CdPtO3 [Cmcm]; DFT-HSE06; calculated band gap 2.39 eV
Cd3K2Te4 [Pnma, No. 62]; DFT-HSE06; calculated band gap 2.36 eV [experiment: Cd3K2Te4 (phase not stated): band gap = 2.26 eV]
FeO12P3Ti2 [R-3c, No. 167], element: Fe; a learned potential, harmonic, on a structure that the potential relaxed and DFT didn't; lowest optical phonon at Γ (negative if imaginary) by a learned potential -759 cm⁻¹; highest phonon at Γ without the LO shift by a learned potential 1086 cm⁻¹; lowest phonon among the waves that double the cell (negative if imaginary) by a learned potential -646 cm⁻¹; most imaginary phonon (negative, or 0 if there is none) by a learned potential -759 cm⁻¹; top of the phonon spectrum by a learned potential 1098 cm⁻¹
CoMn2N3 [P-3m1]; DFT-r2SCAN; volume 8.7 Å³ per atom
Be3Cl8Ge4MgS8 [Cc, No. 9]; DFT-r2SCAN; shear modulus 8 GPa; Young's modulus 19 GPa
Gd2O3 [C2/m]; DFT-r2SCAN (remark: without LO-TO splitting); highest zone-center phonon frequency 600 cm⁻¹ [experiment: Gd2O3 (Ia-3): highest zone-centre phonon = 569 cm⁻¹ (powder, Raman)]
ReSi4V11 [P-42m, No. 111]; DFT-r2SCAN; density 6.95 g/cm³; energy above competing phases 3 meV/atom; cohesive energy 5.40 eV/atom; states at Fermi level 1.22 per eV per atom
Hf2N4Zr [R-3m, No. 166], temperature: 300; DFT-r2SCAN; lattice thermal conductivity along c at 300 K by the Boltzmann equation in r2SCAN 5.46 W/(m K)
Ga2HgSe2Si6 [R-3m, No. 166]; r²SCAN+rVV10; energy above competing phases 25 meV/atom; cohesive energy 3.96 eV/atom
O8Pt2SnZn2 [Pnnm, No. 58], temperature: 300; DFT-r2SCAN; lattice thermal conductivity in its best direction at 300 K by the Boltzmann equation in r2SCAN 39.08 W/(m K); mean lattice thermal conductivity with one isotope of each element at 300 K by the Boltzmann equation in r2SCAN 19.51 W/(m K); share of the heat-carrying phonons' scattering that is by four-phonon collisions at 300 K by the Boltzmann equation in r2SCAN 8.2 %; free path beyond which half of the heat is carried at 300 K by the Boltzmann equation in r2SCAN 106.0 nm; lattice thermal conductivity along a at 300 K by the Boltzmann equation in r2SCAN 11.76 W/(m K); lattice thermal conductivity along b at 300 K by the Boltzmann equation in r2SCAN 6.14 W/(m K)
HfPr3Sb5 [P63/mcm, No. 193]; DFT-r2SCAN; formation energy -1.09 eV per atom
CsNbWTe4 [Pbcm]; DFT-HSE06; calculated least direct gap 1.25 eV; density 6.69 g/cm³; energy above competing phases 29 meV/atom